DFT results

optB88-vdW run on HfSeTe (P3m1, #156), +2% biaxial strain in the (0001) plane finished: calculated smallest direct gap = 0.884 eV
r²SCAN run on Ba4H4At3I (I4mm, #107) finished: calculated smallest direct gap = 3.128 eV
DD-RSH-CAM run on CaMg2P2O8 (P-3) finished: calculated smallest direct gap = 9.811 eV
ωB97X run on zinc-blende ZnS, +1% biaxial strain in the (111) plane, other dimensions held finished: calculated smallest direct gap = 7.872 eV [observed: unstrained ZnS (β, zincblende, F-43m): band gap 3.84 eV]
HISS run on MgZn2In2O6 (R3m, #160), +1% biaxial strain in the (11-20) plane finished: calculated smallest direct gap = 3.486 eV
GW (G₀W₀@HSE06) run on delafossite ScCuO2 (R-3m, #166) finished: calculated smallest direct gap = 3.859 eV [observed: optical gap 3.88 eV (3-layer polytype, powder, UV-vis absorption spectra)]
evGW0@r2SCAN run on ZnO (P42/mnm, #136), +1.6% uniaxial strain along [001] finished: calculated smallest direct gap = 2.774 eV [observed: unstrained ZnO (wurtzite, P63mc): band gap 3.4 eV (300 K)]
r2SCAN+D3(BJ) run on SiS2-type BeCl2 finished: calculated smallest direct gap = 7.322 eV
B1WC run on ordered AlP0.5Sb0.5 (R3m, #160), at 2 GPa finished: calculated smallest direct gap = 1.419 eV
HSE run on ordered Cd0.8Zn0.2S0.2Te0.8 (R3m, #160), -1.5% biaxial strain in the (11-20) plane, other dimensions held finished: calculated smallest direct gap = 1.203 eV, energy relative to the unstrained cell = 4.700 meV/atom, mean in-plane stress, positive in tension = -1.618 GPa
HSE03 run on In2Al2N3P (Cm, #8) finished: calculated smallest direct gap = 0.405 eV
r2SCAN0 run on GaB2NAs2 (P3m1, #156) finished: calculated smallest direct gap = 1.624 eV
HSE run on CdInGaTe2S2 (P1, #1) finished: calculated smallest direct gap = 1.902 eV
HSE run on Al2CO (R-3m, #166), +1.5% biaxial strain in the (10-10) plane finished: calculated smallest direct gap = 1.539 eV
rVV10 run on AsSBr (P-1, #2), at 4 GPa finished: calculated smallest direct gap = 1.244 eV
BEEF-vdW run on BaAu2O4 (I41/a, #88), +2.4% uniaxial strain along [001], other dimensions held finished: calculated smallest direct gap = 1.316 eV